Computed values

| Crystal | Symmetry | System | experimental value | Theory | V/N [Å3/atom] |
|---|---|---|---|---|---|
| Nb$_8$Cu$_2$AlIn | P422, No. 89 | - | - | GGA-PBEsol | 16.9 |
| Mg$_2$Hg$_2$Se$_3$Te | P3m1, No. 156 | under biaxial strain of +1% in the (0001) plane | - | HSE | 29.9 |
| In$_4$GaN$_2$Sb$_3$ | R3m, No. 160 | - | - | HSE | 25.1 |
| Cd$_2$Si$_2$PSbAs$_2$ | C2, No. 5 | uniaxially strained by +1% along [010] | - | r²SCAN | 24.8 |
| Ta3Sb | Pm-3n | - | volume = 18.24 Å³/atom (diffraction) | PET-MAD-S 1.6 (machine-learned potential) | 18.3 |
| ordered Sc$_{0.6}$In$_{0.4}$N | C2/m, No. 12 | - | - | GGA-PBEsol | 11.7 |
| SrRu$_2$GeAs | I4mm, No. 107 | - | - | HSE | 19.0 |
| La$_2$Fe$_2$O$_3$S$_2$ | I4/mmm, No. 139 | - | - | r2SCAN+rVV10 | 16.0 |
| AlBN$_2$ | Pmn2$_1$, No. 31 | under biaxial strain of -0.5% in the (001) plane | - | PET-MAD-S 1.6+D3(BJ) (machine-learned potential) | 7.9 |
| Sc3InBi2O4 | Amm2 | - | - | GGA-PBEsol | 17.5 |
| Si4Sn3Ge | P1 | - | - | HSE | 25.3 |
| LuCo$_4$Au | F$\bar{4}$3m, No. 216 | - | - | GGA-PBEsol | 13.3 |
| CdIn2Se4 | I422 | - | - | BEEF-vdW | 28.7 |
| barium aluminum niobate (Ba$_2$AlNbO$_6$) | Fm$\bar{3}$m, No. 225 | P = 6 GPa | - | PET-MAD-S 1.6 (machine-learned potential) | 12.3 |
| WNbCSi | Pmm2 | - | - | MS0 | 13.5 |
| MoGe | P4/nmm, No. 129 | - | - | GGA-PBEsol | 14.9 |
| Zr$_2$Te | P$\bar{3}$m1, No. 164 | - | - | HSE | 24.3 |
| Sc$_4$PAsSb$_2$ | P2/m, No. 10 | - | - | BEEF-vdW | 22.6 |
| Fe$_7$Al$_2$ | P$\bar{3}$m1, No. 164 | P = 3 GPa | - | r2SCAN+rVV10 | 11.7 |
| Y$_3$Al$_2$InN$_6$ | C2/m, No. 12 | - | - | GGA-PBEsol | 12.4 |
| Ga$_4$In$_2$PSb$_5$ | P3m1, No. 156 | under biaxial strain of -1.2% in the (11$\bar{2}$0) plane | - | r²SCAN | 29.0 |
| LuZnPO | R$\bar{3}$m, No. 166 | uniaxially strained by -1.6% along [1$\bar{1}$00] | - | r²SCAN | 15.6 |
| Mg3Sb2O8 | R-3m | - | - | SevenNet-l3i5 (machine-learned potential) | 12.3 |
| Si$_3$C | P3m1, No. 156 | P = 3 GPa | - | HSE | 14.4 |